[r2SCAN] wurtzite ZnTe (#186): calculated smallest direct gap = 1.826 eV [measured: ZnTe (P63mc): band gap 2.3 eV (nanostructure, micro-photoluminescence of single nanowires at room temperature)]